Simulation summary

| crystal | symmetry | system | method | remark | result | measured |
|---|---|---|---|---|---|---|
| Ti4Cu3 | I4/mmm | - | DFT (r2SCAN) | - | density 6.189 g/cm³; mean distance to the nearest neighbour 2.621 Å; lattice constant a 3.032 Å; lattice constant c 22.30 Å; mean distance from the Cu site to its 12 nearest neighbours 2.735 Å | - |
| dicobalt phosphide | I4/mmm | - | SevenNet-l3i5 (machine-learned potential) | - | formation energy -0.53 eV per atom | Co2P (Pnma): formation enthalpy -196 kJ/mol (298 K) |
| CsScCuF6 | P312 | - | HLE17 | - | net magnetic moment 0.11 μB per atom | - |
| HgMgSe2 | R3m | - | DFT (r2SCAN) | - | lowest optical phonon at the zone centre (negative if imaginary) 33.17 cm⁻¹ | - |
| Ag3Zn6Ga2BO12 | I222 | +0.75% biaxial strain in the (010) plane | CHGNet 0.3.0 (machine-learned potential) | - | volume 12.4 Å³ per atom | - |
| scheelite SrWO4 | I41/a | +3% uniaxial strain along [110], other dimensions held | hybrid DFT (HSE06) | - | theoretical band gap 6.06 eV | - |
| AsSe | P21/c | - | rev-vdW-DF2 | - | hole mass (harmonic mean over directions) 0.737 m_e | - |
| Co2Ag3Al3 | P4/mmm | at 10 GPa | DFT (PBEsol) | - | volume 13.2 Å³ per atom | - |
| Fr4CdP2 | R-3m | - | PET-MAD-S 1.6 (machine-learned potential) | - | bulk modulus 17 GPa | - |
| NiSeO3 | Pnma | -4.5% biaxial strain in the (001) plane | hybrid DFT (HSE06) | not the ground state | net magnetic moment 0.40 μB per atom | - |
| BaCe2O4 | Cmcm | - | MACE-MPA-0 (machine-learned potential) | - | lowest optical phonon at the zone centre (negative if imaginary) 44.53 cm⁻¹ | - |
| Sr3HfSnO7 | I4mm | - | DFT (r2SCAN) | - | volume 14.5 Å³ per atom | - |
| Mo4GaC2P | P-6m2 | - | SCAN | doubtful: it includes the strain energy of another functional's geometry | formation energy -0.14 eV per atom | - |
| Rb2NbCl6 | Fm-3m | on the lattice of Rb2NbBr6 | DFT (PBEsol) | - | density of states within about 0.2 eV of the Fermi level 1.301 states/eV per atom; shear modulus (Hill average) 2.93 GPa; Young's modulus (Hill average) 7.02 GPa; elastic constant C11 7.97 GPa; elastic constant C12 1.87 GPa; elastic constant C44 2.84 GPa | - |
| Mg4CoCu3 | P4/mmm | - | LAK | - | net magnetic moment 0.17 μB per atom | - |
| tantalum(IV) sulfide | - | 2D sheet, +2.4% uniaxial strain in its plane, at right angles to a shortest lattice vector, other dimensions held | WC | - | density of states within about 0.2 eV of the Fermi level 0.807 states/eV per atom | - |
| HfTa2C | Cmmm | +3% uniaxial strain along [100] | DFT (PBEsol) | - | density of states within about 0.2 eV of the Fermi level 0.515 states/eV per atom; mean Fermi velocity 4.119 10⁵ m/s; energy relative to the unstrained cell 13.43 meV/atom; uniaxial stress, positive in tension 9.063 GPa | - |
| Fe3Mn2Pt4Cu3 | P2/m | - | hybrid DFT (HSE06) | - | density of states within about 0.4 eV of the Fermi level 0.300 states/eV per atom; spin polarisation near the Fermi level -31.58 %; largest spin moment on one atom 4.153 μB | - |
| RePd5 | Cmmm | -1.2% biaxial strain in the (001) plane | DFT (r2SCAN) | - | volume 14.6 Å³ per atom | - |
| CaNi2Sb2 | I4/mmm | on the lattice of SrNi2Sb2 | DFT (PBEsol) | - | mean distance to the nearest neighbour 2.692 Å; mean distance from the Ca site to its 18 nearest neighbours 3.501 Å | - |
| CrCdO6I | P312 | - | hybrid DFT (HSE06) | - | theoretical band gap 2.50 eV | - |
| Hf2Ti2SnS10 | C2/m | +2.4% biaxial strain in the (100) plane | vdW-DF-cx | - | theoretical smallest direct gap 0.672 eV | - |
| Ta | Im-3m | - | DFT (r2SCAN) | - | volume 18.0 Å³ per atom | volume 18.06 Å³/atom (diffraction) |
| strontium pyrotantalate | Cmc21 | +1.5% uniaxial strain along [010] | SevenNet-l3i5 (machine-learned potential) | - | energy relative to the unstrained cell 1.477 meV/atom; uniaxial stress, positive in tension 2.284 GPa | - |
| CrAl3 | I4/mmm | -2% uniaxial strain along [001] | MACE-MPA-0 (machine-learned potential) | not the ground state | volume 14.4 Å³ per atom | - |
| Sr4TeSe3 | Imma | - | AM05 | doubtful: it includes the strain energy of another functional's geometry | energy relative to the P4/mmm order -1.273 meV/atom | - |
| MgFe2B2 | I4/mmm | - | DFT (LDA) | not the ground state | volume 9.5 Å³ per atom | - |
| Ca6MoWO12 | R-3 | +2% uniaxial strain along [11-20] | hybrid DFT (HSE06) | - | theoretical smallest direct gap 4.142 eV | - |
| In4Se5S3 | Cm | Cm order with 52% unlike pairs | MACE-MPA-0+D3(BJ) (machine-learned potential) | - | energy relative to the Cm order with 44% unlike pairs -9.611 meV/atom | - |
| Ag6AsPS8 | Pm | - | hybrid DFT (HSE06) | - | theoretical smallest direct gap 1.857 eV | - |
| Nb3W4Mo | I4/mmm | I4/mmm order with 50% unlike pairs | PET-OMat-S (machine-learned potential) | - | volume 16.8 Å³ per atom | - |
| Ni8Al2P | Immm | +1.2% uniaxial strain along [100] | DFT (r2SCAN) | - | volume 11.3 Å³ per atom | - |